Crystal & Space group & System & Method & Remark & Result & experiment \\
\hline
LiCr3O8 & Pnnm & magnetic ordering: ferromagnetic & DFT (r2SCAN) & - & highest spin moment of any atom 2.302 μ_B & - \\
TiTaAl2 & Pmmm & at 1.5 GPa & DFT-PBEsol & without LO-TO splitting & maximum zone-center phonon frequency (no LO-TO splitting) 327 1/cm & - \\
Sc2InGa3N6 & Amm2 & - & DFT-PBE & - & unit-cell parameter a 4.497 Å; b-axis length 4.500 Å; unit cell dimension c 13.10 Å; crystallographic density Dx 6.239 g/cm³; average nearest-neighbour interatomic distance 2.113 Å & - \\
Ni3Al4 & C2/m & +1.2% (100) biaxial strain & DFT-PBEsol & - & mean atomic volume 14.1 Å3/atom & - \\
HfTaNb2N4 & R-3m & - & AM05 & - & DOS within ~0.2 eV of EF 0.372 states/eV per atom & - \\
GeTi2SnO6 & P4/mmm & - & MACE-MPA-0 (machine-learned potential) & - & bulk modulus K 169 GPa & - \\
BN & F-43m & [111] axis strained by +3%, remaining dimensions unchanged & DFT-PBEsol & - & lowest optical phonon frequency at Γ (imaginary shown as negative) 955.5 1/cm & - \\
YSc4InN6 & Cm & - & r2SCAN+rVV10 & - & E_form -1.84 eV/atom & - \\
SnGe2 & P3m1 & - & PW91 & doubtful: it includes the strain energy of another functional's geometry & E_form 0.08 eV/atom & - \\
TiSiO4 & F-43m & - & DFT-PBEsol & - & lowest optical phonon frequency at Γ (imaginary shown as negative) 18.81 1/cm; relative permittivity εr (electronic contribution, averaged over directions) 2.597; orientationally averaged refractive index in the long-wavelength limit 1.612; optical birefringence (extraordinary minus ordinary) 0.000 & - \\
ScInN2 & P4/mmm & - & DFT-PBEsol & - & polycrystalline shear modulus in the Voigt-Reuss-Hill approximation 120.8 GPa; Young's modulus E in the Hill approximation 300.1 GPa; elastic stiffness constant C11 381.5 GPa; elastic stiffness constant C12 83.49 GPa; elastic stiffness constant C13 127.0 GPa & - \\
As2Te2Se & - & 2D slab & hybrid DFT (HSE06) & - & IP 5.28 eV & - \\
K3W4O12 & Im-3m & +1% uniaxial strain along [001] & DFT (r2SCAN) & - & DOS within ~0.4 eV of EF 0.177 states/eV per atom & - \\
ScGa2AlO6 & R3 & +1% uniaxial strain along [11-20] & MACE-MPA-0 (machine-learned potential) & - & mean atomic volume 10.2 Å3/atom & - \\
MgZn6O7 & C2/m & - & MACE-MPA-0+D3(BJ) (machine-learned potential) & - & E_form -1.70 eV/atom & - \\
Fe2Ru2Ni & I4mm & - & revTPSS & doubtful: it includes the strain energy of another functional's geometry & E_form 0.14 eV/atom & - \\
InBN2 & P3m1 & - & MACE-MPA-0 (machine-learned potential) & - & mean atomic volume 10.6 Å3/atom & - \\
NaCl-type LaAs & - & - & r2SCAN+rVV10 & doubtful: so small a gap may close between the k-points & computed band gap 0.02 eV & - \\
Si4Ge3C & P-43m & +1.5% biaxial strain in the (001) plane & DFT (r2SCAN) & - & computed band gap 0.00 eV & - \\
GaS & - & sheet, +6% uniaxial strain in its plane, at right angles to a shortest lattice vector & PBE0@PBE & - & computed lowest direct band-gap energy E_dir 3.380 eV & - \\
K4SnS4 & P-43m & - & HSE06@PBE & - & computed lowest direct band-gap energy E_dir 3.021 eV & - \\
CdAl2Se2Te2 & C2 & - & SevenNet-0 (machine-learned potential) & - & mean atomic volume 29.7 Å3/atom & - \\
SiGe & P63/mmc & +1.2% uniaxial strain along [11-20] & DFT-PBEsol & without LO-TO splitting & maximum zone-center phonon frequency (no LO-TO splitting) 471 1/cm & Si0.5Ge0.5 (diamond-type random alloy, Fd-3m): highest zone-centre phonon 490 cm⁻¹ (film, 300 K, Raman scattering) \\
demicheleite-(I) (BiSI) & - & uniaxially strained by +3% along [010] & PBE0@PBE & - & computed band gap 2.93 eV & unstrained BiSI (Pnma): band gap 1.63 eV (band-edge photoluminescence peak at room temperature) \\